Simulation summary

Task: estimate the PBE+D3(BJ) result for Cr1 S4 V1 (P-6m2).
Answer: mean atomic volume 16 Å3/atom

Task: estimate the DFT-LDA result for As1 Cd1 F1 Sr1 (P4/nmm).
Answer: mean atomic volume 19 Å3/atom

Measurements on unstrained Au1 Cs1 (Pm-3m) find a volume of 38.60 Å³/atom (293 K, diffraction).
Task: estimate the DFT-LDA result for Au1 Cs1 (Pm-3m) (-0.75% uniaxial strain along [111]).
Answer: mean atomic volume 33 Å3/atom

Q: What does DFT-LDA give for BiCoS3 (P4mm) (+2% uniaxial strain along [001])?
A: The mean atomic volume is 19 Å3/atom.

Q: What does GGA-PBE give for Ga1 In1 Sc2 Se6 (P-3m1)?
A: The mean atomic volume is 27 Å3/atom.

Task: estimate the PET-MAD-S 1.6 (machine-learned potential) result for Ir2 Pd1 Pt1 Si4 (Pm) (-2.4% biaxial strain in the (001) plane).
Answer: mean atomic volume 14 Å3/atom

Task: estimate the GGA-PBE result for Mo1 Nb1 Ni6 (P-6m2).
Answer: mean atomic volume 12 Å3/atom

Q: What does GGA-PBE give for Hf3 Si4 Zr1 (Pmm2)?
A: The mean atomic volume is 18 Å3/atom.